Simulation summary

At the LDA level, AuSiAs (F4̄3m) (at the lattice parameters of NiSiAs) shows a wavenumber of the lowest-lying optical phonon at the Brillouin zone centre (negative if imaginary) of 246.5 cm⁻¹.

According to GGA-PBEsol, lithium aluminum hydride (P4̄3m) (under biaxial strain of +0.75% in the (110) plane) has a wavenumber of the lowest-lying optical phonon at the Brillouin zone centre (negative if imaginary) of 236.5 cm⁻¹ and a mean high-frequency relative permittivity of 3.376.

According to PET-MAD-S 1.6+D3(BJ) (machine-learned potential), B₄NP₃ (Pmm2) has a wavenumber of the lowest-lying optical phonon at the Brillouin zone centre (negative if imaginary) of 281.4 cm⁻¹.

According to PET-OMAD-S (machine-learned potential), InGaAsSb (Pmm2) (+1.5% biaxial strain in the (001) plane, other dimensions held) has a wavenumber of the lowest-lying optical phonon at the Brillouin zone centre (negative if imaginary) of 51.90 cm⁻¹.

According to SevenNet-l3i5 (machine-learned potential), CoNi₂RhAl₄ (Pmmm) has a wavenumber of the lowest-lying optical phonon at the Brillouin zone centre (negative if imaginary) of 97.25 cm⁻¹.

As measured, unstrained PbTiO3 (P4mm) has an electronic permittivity of 7 (300 K). As measured, unstrained PbTiO3 (tetragonal, P4mm) has a refractive index of 2.75 (at 589 nm). According to GGA-PBE, tetragonal PbTiO3 (P4mm) (-2.4% biaxial strain in the (100) plane) has a wavenumber of the lowest-lying optical phonon at the Brillouin zone centre (negative if imaginary) of 95.97 cm⁻¹, a mean high-frequency relative permittivity of 6.354 and a zero-frequency electronic refractive index (directional average) of 2.521.

According to GGA-PBEsol, AlW₂ (Fmmm) has a wavenumber of the lowest-lying optical phonon at the Brillouin zone centre (negative if imaginary) of -74.65 cm⁻¹.

According to GGA-PBE, CoNi₂Sn₆ (I4/mmm) has a wavenumber of the lowest-lying optical phonon at the Brillouin zone centre (negative if imaginary) of 57.73 cm⁻¹.

At the EAM (force field) level, NiW₃ (Fm3̄m) shows a wavenumber of the lowest-lying optical phonon at the Brillouin zone centre (negative if imaginary) of 178.7 cm⁻¹.

According to PW91, Hg₄TeSe₂S (P4̄2m) has a wavenumber of the lowest-lying optical phonon at the Brillouin zone centre (negative if imaginary) of 14.23 cm⁻¹.

According to PET-MAD-S 1.6 (machine-learned potential), B₂AlP₂As (P3m1) has a wavenumber of the lowest-lying optical phonon at the Brillouin zone centre (negative if imaginary) of 111.0 cm⁻¹.

According to RPBE, SrZn2 (Fd-3m) has a wavenumber of the lowest-lying optical phonon at the Brillouin zone centre (negative if imaginary) of 39.30 cm⁻¹.

According to LDA, HZO (P4̄m2) has a wavenumber of the lowest-lying optical phonon at the Brillouin zone centre (negative if imaginary) of 111.7 cm⁻¹.

At the SevenNet-0 (machine-learned potential) level, magnesium phosphide (Pn3̄m) shows a wavenumber of the lowest-lying optical phonon at the Brillouin zone centre (negative if imaginary) of 72.48 cm⁻¹.

When Ba0.5Sr0.5TiO3 (alloy, Pm-3m) is measured, the electronic permittivity is 5.43 (298 K, square of refractive index, film deposited at 25% OMR, refractive index squared) and the refractive index is 2.45 (film, at 470 nm, 298 K). According to GGA-PBEsol, BaSrTi2O6 (R3m) has a wavenumber of the lowest-lying optical phonon at the Brillouin zone centre (negative if imaginary) of 84.19 cm⁻¹, a mean high-frequency relative permittivity of 6.196, a zero-frequency electronic refractive index (directional average) of 2.489 and a Δn (ne − no) of -0.049.

According to GGA-PBEsol, lead zirconate (P4mm) (+2% biaxial strain parallel to (001), zero out-of-plane strain) has a wavenumber of the lowest-lying optical phonon at the Brillouin zone centre (negative if imaginary) of -65.43 cm⁻¹.

According to PET-OMat-S (machine-learned potential), a two-dimensional crystal of indium monosulfide has a wavenumber of the lowest-lying optical phonon at the Brillouin zone centre (negative if imaginary) of 35.83 cm⁻¹.

At the PBE+D3(BJ) level, monoclinic indium monoselenide (uniaxial strain ∥ [010]: +2.25%, transverse dimensions constant) shows a wavenumber of the lowest-lying optical phonon at the Brillouin zone centre (negative if imaginary) of 52.30 cm⁻¹.

At the r²SCAN level, Cd₃Hg₂S₃Se₂ (R3m) (-1.5% biaxial strain parallel to (0001), zero out-of-plane strain) shows a wavenumber of the lowest-lying optical phonon at the Brillouin zone centre (negative if imaginary) of 13.32 cm⁻¹.

According to LDA, fluorite-type nickel disilicide (under biaxial strain of +1.5% in the (001) plane) has a wavenumber of the lowest-lying optical phonon at the Brillouin zone centre (negative if imaginary) of 305.1 cm⁻¹.

According to GGA-PBEsol, CdZn₃O₄ (P3m1) (at the lattice parameters of MgZn₃O₄) has a wavenumber of the lowest-lying optical phonon at the Brillouin zone centre (negative if imaginary) of 22.49 cm⁻¹.

According to PET-MAD-S 1.6 (machine-learned potential), Ba₃WS₆ (Fm3̄m) has a wavenumber of the lowest-lying optical phonon at the Brillouin zone centre (negative if imaginary) of -113.2 cm⁻¹.

Experimentally, NaBiTi2O6 (alloy, R3c) has a refractive index of 2.321 (film, transmission fringes). At the GGA-PBE level, NaBiTi2O6 (P4mm) shows a wavenumber of the lowest-lying optical phonon at the Brillouin zone centre (negative if imaginary) of 82.19 cm⁻¹, a mean high-frequency relative permittivity of 5.197, a zero-frequency electronic refractive index (directional average) of 2.280 and a Δn (ne − no) of -0.091.

According to PET-OMAD-S (machine-learned potential), WSiAs (P4/nmm) (at the lattice parameters of TaSiAs) has a wavenumber of the lowest-lying optical phonon at the Brillouin zone centre (negative if imaginary) of 96.02 cm⁻¹.